Computed values

Within r2SCAN+rVV10, C12H9InO6 in Pmc2_1 is found to have a pressure coefficient of the band gap dE_g/dP of -201 meV/GPa, a theoretical hydrostatic deformation potential of the gap (dE_g/dlnV) of 4.57 eV, a theoretical direct-gap volume deformation potential aV of 4.55 eV and a bulk modulus of 22.8 GPa.

AgNiF5 in C2/c was studied in r2SCAN+U, where its pressure coefficient of the band gap dE_g/dP equals -35.8 meV/GPa, its theoretical hydrostatic deformation potential of the gap (dE_g/dlnV) equals 1.51 eV, its theoretical direct-gap volume deformation potential aV equals 1.37 eV, its slope of ln(magnetic moment) vs. ln(volume) equals -0.03 and its bulk modulus equals 42.3 GPa.

Within r2SCAN+rVV10, TlZrPS5 in P-1 is found to have a pressure coefficient of the band gap dE_g/dP of -101 meV/GPa, a theoretical hydrostatic deformation potential of the gap (dE_g/dlnV) of 1.73 eV, a theoretical direct-gap volume deformation potential aV of 1.93 eV and a bulk modulus of 17.2 GPa.

Ga(IO3)3 in P6_3 was studied in r2SCAN, where its pressure coefficient of the band gap dE_g/dP equals -45.7 meV/GPa, its theoretical hydrostatic deformation potential of the gap (dE_g/dlnV) equals 1.58 eV, its theoretical direct-gap volume deformation potential aV equals 1.58 eV and its bulk modulus equals 34.6 GPa.

Within r2SCAN, AgBi2CuO2Se2 in P-4m2 is found to have a pressure coefficient of the band gap dE_g/dP of 25.8 meV/GPa, a theoretical hydrostatic deformation potential of the gap (dE_g/dlnV) of -2.11 eV, a theoretical direct-gap volume deformation potential aV of -4.62 eV and a bulk modulus of 81.9 GPa.

Within r2SCAN, Y2Si9B36C in Cm is found to have a pressure coefficient of the band gap dE_g/dP of -7.7 meV/GPa, a theoretical hydrostatic deformation potential of the gap (dE_g/dlnV) of 1.33 eV, a theoretical direct-gap volume deformation potential aV of 0.97 eV and a bulk modulus of 173 GPa.

LiBH4 in Ama2 was studied in r2SCAN, where its pressure coefficient of the band gap dE_g/dP equals -185 meV/GPa, its theoretical hydrostatic deformation potential of the gap (dE_g/dlnV) equals 3.37 eV, its theoretical direct-gap volume deformation potential aV equals 2.02 eV and its bulk modulus equals 18.3 GPa. As measured, LiBH4 (Pnma) has a bulk modulus of 14.5 GPa.

PdNb2O6 in C2/c was studied in r2SCAN, where its pressure coefficient of the band gap dE_g/dP equals 10.1 meV/GPa, its theoretical hydrostatic deformation potential of the gap (dE_g/dlnV) equals -1.21 eV, its theoretical direct-gap volume deformation potential aV equals -2.84 eV and its bulk modulus equals 120 GPa.